MgYPdAg (F-43m) was studied in r²SCAN, where its atomic volume equals 20.0 Å^3/atom.
trigonal BaLuO6Cl (P312, #149) was studied in PBEsol, where its atomic volume equals 14.5 Å^3/atom.
Within r2SCAN+SOC, In2GaAlAs3P (Cm) (+2% biaxial strain in the (001) plane) is found to have an atomic volume of 25.4 Å^3/atom.
Within PBEsol, In3BN3P (P3m1) (-1% biaxial strain in the (11-20) plane) is found to have an atomic volume of 14.5 Å^3/atom.
Within PBEsol, orthorhombic Ga2AlP3 (Cmc2_1, #36) is found to have an atomic volume of 20.2 Å^3/atom.
Na2Fe2OS2 (I4/mmm) was studied in CHGNet 0.3.0 (machine-learned potential), where its atomic volume equals 16.7 Å^3/atom.
cubic AuCu (Pm-3m, #221) was studied in r²SCAN, where its atomic volume equals 14.5 Å^3/atom. Measurements on AuCu (P4/mmm) find a volume of 14.39 Å³/atom (diffraction).
Within HSE06, TiAgZnIn (Cmm2) is found to have an atomic volume of 17.5 Å^3/atom.
Within HISS, CuCdScS3 (Cm) is found to have an atomic volume of 22.5 Å^3/atom.
Within HSE06, orthorhombic GaAlBSb3 (Imm2, #44) is found to have an atomic volume of 25.1 Å^3/atom.
Al5P2As2N (R3m) was studied in PET-OMat-S (machine-learned potential), where its atomic volume equals 19.7 Å^3/atom.
orthorhombic InSb (Cmcm, #63) (+3.6% (010) biaxial strain) was studied in HSE06, where its atomic volume equals 29.4 Å^3/atom. Experimentally, unstrained InSb (F-43m) has a volume of 33.98 Å³/atom (diffraction).
Ca5MgSe6 (Cm) was studied in r²SCAN, where its atomic volume equals 33.6 Å^3/atom.
CaSnS2 (P4/mmm) was studied in PBEsol, where its atomic volume equals 23.1 Å^3/atom.
Within PBEsol, rhombohedral ordered In0.2Al0.8Sb (R3m, #160) is found to have an atomic volume of 30.2 Å^3/atom.
Within PBEsol, cubic Ba2ScHfO6 (Fm-3m, #225) is found to have an atomic volume of 14.3 Å^3/atom.
Within r²SCAN, orthorhombic SrZn2O3 (Cmmm, #65) is found to have an atomic volume of 13.9 Å^3/atom.
Within PBEsol, rhombohedral Li4NI (R-3m, #166) is found to have an atomic volume of 15.2 Å^3/atom.
scheelite SrWO4 (I4_1/a, #88) was studied in PBEsol, where its atomic volume equals 14.5 Å^3/atom.
monoclinic HgPtCl6 (C2/m, #12) ([001] axis strained uniaxially by +3%) was studied in MACE-MPA-0+D3(BJ) (machine-learned potential), where its atomic volume equals 25.4 Å^3/atom.
tetragonal BaGa2Sb (P4mm, #99) was studied in AM05, where its atomic volume equals 28.8 Å^3/atom.
tetragonal VAu4 (I4/mmm, #139) was studied in MACE-MPA-0 (machine-learned potential), where its atomic volume equals 17.2 Å^3/atom.
Within LDA+U, rhombohedral KMgZnBO3Br2 (R3, #146) is found to have an atomic volume of 21.1 Å^3/atom.
Within HSE06+D3(BJ), monoclinic ordered In1.5Al0.5S3 (Cm, #8) is found to have an atomic volume of 21.5 Å^3/atom.